First-principles data

Task: estimate the HSE06 result for YAuAgGa (space group Imm2).
Answer: volume 19.7 Å^3/atom

Task: estimate the r²SCAN+D3(BJ) result for NaCd2GaSe4 (space group I-42m).
Answer: volume 27.3 Å^3/atom

Task: estimate the rVV10 result for GeV2S4Se2 (space group P-3m1).
Answer: volume 19.8 Å^3/atom

Q: What does GFN1-xTB (tight binding) give for AlGa2PAs2 (space group I-4m2)?
A: The volume is 22.7 Å^3/atom.

Task: estimate the r²SCAN+D3(BJ)-ATM result for V2CuS4 (space group Imm2).
Answer: volume 17.9 Å^3/atom

Q: What does PBEsol+D3(BJ) give for Ba7SrO8 (space group P-6m2)?
A: The volume is 19.1 Å^3/atom.

Task: estimate the LDA result for Tl2CdZnF6 (space group P4/mmm).
Answer: volume 14.6 Å^3/atom

Task: estimate the PBEsol result for Zr2SiSb3 (space group P-4m2).
Answer: volume 21.5 Å^3/atom

Q: What does r2SCAN give for CdHg2ZnTe4 (space group I-4)?
A: The volume is 33.5 Å^3/atom.

Task: estimate the LAK result for CaPdRhGe2 (space group I-4m2).
Answer: volume 19.0 Å^3/atom

Q: What does r²SCAN+D4 give for Li2AgAsS4 (space group I-42m)?
A: The volume is 20.5 Å^3/atom.

Task: estimate the PET-OMat-S+D3(BJ) (machine-learned potential) result for GaAl3AsSb3 (space group R3m) (under uniaxial strain of +1.5% in the [1-100] direction).
Answer: volume 27.6 Å^3/atom

Q: What does PET-OMAD-S+D3(BJ) (machine-learned potential) give for YBrCl2 (space group P1)?
A: The volume is 29.5 Å^3/atom.

Task: estimate the rev-vdW-DF2 result for carborundum (space group P-6m2).
Answer: volume 13.8 Å^3/atom
Experimentally, SiC (51-layer polytype, R3m) has a volume of 10.34 Å³/atom (diffraction).

Q: What does r2SCAN give for LaCu2Al (space group P63/mmc)?
A: The volume is 19.9 Å^3/atom.

Q: What does PBEsol give for CaGa2SiN4 (space group I-42m) (at a pressure of 6 GPa)?
A: The volume is 11.1 Å^3/atom.